Computed values

compound & space group & system & experimental value & theory & remark & result \\
\hline
GeSe & P63mc & - & GeSe (orthorhombic, Pnma): density 5.52 g/cm³ & rev-vdW-DF2 & - & volumetric mass density 4.408 g cm⁻³; avg. NN distance rNN 2.613 Å; unit-cell parameter a 4.754 Å; unit cell dimension c 5.836 Å; shortest Ge–X distance (X any atom) 2.613 Å \\
ordered Sn₀.₅Ge₀.₅Te & Cm & +1.5% biaxial strain in the (001) plane & - & PBE & - & mean atomic volume 31.6 Å^3/atom \\
aluminum niobium oxide (AlNbO₄) & P-4m2 & at 2 GPa & - & GW (G₀W₀@PBE) & - & theoretical min. direct gap 3.496 eV \\
Zr₃Si₃N₈ & R3 & - & - & PET-OMAD-S (machine-learned potential) & - & mean atomic volume 11.6 Å^3/atom \\
alpha-CdSO4 & Pmn21 & +1.5% biaxial strain in the (001) plane & - & PBE & - & lowest Γ-point phonon frequency excluding acoustic modes (imaginary reported as negative) 62.97 1/cm \\
AlMoCo6 & P-6m2 & - & - & EAM (force field) & - & bulk modulus B 142 GPa \\
Al3B5N8 & Pmm2 & at 1.5 GPa & - & rev-vdW-DF2 & - & unit-cell parameter a 2.702 Å; cell length b 6.075 Å; unit cell dimension c 9.696 Å; volumetric mass density 2.578 g cm⁻³; avg. NN distance rNN 1.525 Å; minimum distance from N to its nearest neighbors 1.385 Å \\
tantalum vanadium molybdenum oxide (TaV₂MoO₆) & R3 & +1% uniaxial strain along [0001] & - & CHGNet 0.3.0 (machine-learned potential) & doubtful: it relaxed to a cell whose proportions differ from the given one's by over 8% & elastic strain energy 0.262 meV per atom; uniaxial stress (tension positive) 0.678 GPa \\
CdSnGe₂O₇ & C2 & -0.8% biaxial strain in the (001) plane & - & LDA & - & mean atomic volume 12.6 Å^3/atom \\
SrCoCO₂ & P4/mmm & - & - & revPBE & doubtful: it includes the strain energy of another functional's geometry & ΔHf -0.51 eV per atom \\
hexagonal Y2O2S & P-3m1 & +2% biaxial strain in the (11-20) plane, other dimensions held & - & LDA & - & CBM effective mass 0.67 m0 \\
tungsten nitride (WN) & P6₃mc & - & WN (P-6m2): volume 10.23 Å³/atom (diffraction) & vdW-DF & - & mean atomic volume 12.2 Å^3/atom \\
cadmium oxide (CdO) & - & free-standing 2D crystal, +1.2% biaxial strain in its plane & - & HSE06 & - & E_vac − E_CBM 4.11 eV \\
TaNb₃As₂P₂ & Cm & -1% biaxial strain in the (001) plane & - & PBEsol & - & distance from P to its farthest first-shell neighbor 2.525 Å; strain along the (001) plane normal 0.909 % \\
SnGeO₂S₂ & Cmmm & - & - & revPBE+D3(BJ) & - & mean atomic volume 15.5 Å^3/atom \\
simple cubic Se & - & at 4 GPa & - & PBEsol & - & DOS near EF (about ±0.2 eV) 0.450 states/eV per atom; mean Fermi velocity ⟨vF⟩ 16.94 10⁵ m/s \\
lead zirconium hafnium oxide (Pb₂ZrHfO₆) & Amm2 & - & - & PBEsol & - & volumetric mass density 9.115 g cm⁻³; avg. NN distance rNN 2.128 Å; unit-cell parameter a 4.107 Å; cell length b 8.217 Å; unit cell dimension c 8.423 Å; ⟨d⟩ from the Hf site to its 5 NNs 2.050 Å \\
ordered K₀.₅Li₀.₅Te & P6₃/mmc & at 6 GPa & - & PBEsol & - & mean atomic volume 27.3 Å^3/atom \\
Ru₂Ni₅Ge₂Si₂ & P3m1 & - & - & PBEsol & - & DOS near EF (about ±0.4 eV) 0.620 states/eV per atom \\
ordered Mg₀.₆₂₅Hg₀.₃₇₅ & P6₃/mcm & - & a = 8.26, c = 5.931 Å (Mn5Si3 type) & PBE & - & unit-cell parameter a 8.356 Å; unit cell dimension c 5.872 Å; volumetric mass density 6.765 g cm⁻³; avg. NN distance rNN 2.865 Å; minimum distance from Mg to its nearest neighbors 2.841 Å; distance from Mg to its farthest first-shell neighbor 3.708 Å \\
cadmium mercury zinc sulfide (CdHgZnS₃) & P3m1 & - & - & GW (G₀W₀@PBE) & - & theoretical bandgap energy 1.16 eV \\
ordered CdS₀.₅Se₀.₅ & R3m & +1% biaxial strain in the (0001) plane & - & Stillinger-Weber (force field) & - & mean atomic volume 26.6 Å^3/atom \\
Cu-Zn-Sn compound CuZn₃Sn₂ & Pmm2 & +1.5% biaxial strain in the (100) plane, other dimensions held & - & SevenNet-0 (machine-learned potential) & doubtful: it relaxed to a cell whose proportions differ from the given one's by over 8% & elastic strain energy 2.907 meV per atom; mean in-plane normal stress in the tension-positive convention 1.493 GPa \\
IrCo & R-3m & +0.8% uniaxial strain along [11-20] & - & AM05 & not the ground state & theoretical bandgap energy 0.00 eV \\